Formula & Symmetry & System & Functional & Remark & Result & measured \\
\hline
IrCsSe$_{2}$ & No. 164 & - & r2SCAN+D3(BJ)-ATM & - & lowest optical phonon at the zone centre (negative if imaginary) 55.14 cm⁻¹; mean electronic relative permittivity 8.988; long-wavelength refractive index (mean over directions) 2.998 & - \\
Sn$_{2}$CuAu$_{2}$Co & No. 71 & uniaxially strained by +1.5% along [100], zero transverse strain & AM05 & not the ground state & magnetic moment 0.15 μB per atom & - \\
zirconium monosulfide & No. 129 & biaxial ε$_{∥}$ = +0.8%, (110) plane & DFT (r2SCAN) & doubtful & mean Fermi velocity 4.670 10⁵ m/s & - \\
Al$_{2}$BaSe$_{2}$Te$_{2}$ & No. 66 & - & DFT (r2SCAN) & - & mean electronic relative permittivity 5.300; long-wavelength refractive index (mean over directions) 2.302 & - \\
cooperite (platinum(II) sulfide) & - & +1% uniaxial deformation along [100] & GW (G0W0@r2SCAN) & - & calculated smallest direct gap 1.492 eV & unstrained PtS (tetragonal, B17, P42/mmc): optical gap 0.8 eV (polycrystal) \\
IrCaNaH$_{6}$ & No. 216 & - & DFT-PBEsol & - & lowest optical phonon at the zone centre (negative if imaginary) 164.4 cm⁻¹; mean electronic relative permittivity 4.065; long-wavelength refractive index (mean over directions) 2.016; birefringence (extraordinary less ordinary index) 0.000 & - \\
yavapaiite-type BaGeP$_{2}$O$_{8}$ & - & - & SCAN+rVV10 & - & volume 12.8 Å³ per atom & volume 12.95 Å³/atom (293 K, diffraction) \\
SnSrCl$_{6}$ & No. 225 & - & DFT-PBEsol & - & volume 36.9 Å³ per atom & - \\
Ni7Al & I4/mmm & +1.5% biaxial strain in the (100) plane, other dimensions held & MS-B86bl & - & density of states within about 0.2 eV of the Fermi level 0.943 states/eV per atom; spin polarisation near the Fermi level -54.12 %; largest spin moment on one atom 0.709 μB & - \\
Bi2TeS3 & P1 & - & DFT-PBEsol & - & formation energy -0.23 eV per atom & - \\
SnWV$_{6}$ & No. 200 & - & DFT (r2SCAN) & - & electron-phonon coupling constant λ 0.465; electrons' mean free path at 300 K 2.496 nm & - \\
V$_{2}$HfS$_{4}$Se$_{2}$ & No. 164 & at the lattice parameters of TiV$_{2}$S$_{4}$Se$_{2}$ & rVV10 & - & mean distance to the nearest neighbour 2.455 Å; mean distance from the Hf site to its 6 nearest neighbours 2.510 Å & - \\